Computed values

We ran AM05+U on WMoO6 [P4/mmm] and found that its calculated smallest direct gap is 0.353 eV.
When a sheet of ZrS2 (+1% uniaxial strain along a shortest lattice vector) is calculated with HSE, the calculated smallest direct gap is 2.558 eV.
When Sc3In2N5 [I4/mmm] (biaxially strained by +1.5% in the (001) plane) is calculated with GGA-PBE, the calculated smallest direct gap is 0.438 eV.
Measurements on GaInO3 (β-Ga2O3 type, C2/m) find a band gap of 3.3 eV (approximate). We ran HSE on GaInO3 II and found that its calculated smallest direct gap is 3.462 eV.
We ran vdW-DF-C09 on Y2InGaO6 [P-3m1] and found that its calculated smallest direct gap is 1.122 eV.
Measurements on unstrained HfO2 (monoclinic, P21/c) find a smallest direct gap of 5.61 eV (powder, 300 K, diffuse reflectance). We ran LDA on monoclinic HfO2 [P21/c] (+1% biaxial strain in the (010) plane, other dimensions held) and found that its calculated smallest direct gap is 3.933 eV.
We ran mBJ on Cs2Zn3N2Se [P6/mmm] (same cell size and shape as Cs2Zn3N2S) and found that its calculated smallest direct gap is 1.881 eV.
We ran PBE+D3(BJ) on GaAlAsSb [P3m1] (+1.6% biaxial strain in the (0001) plane) and found that its calculated smallest direct gap is 0.202 eV.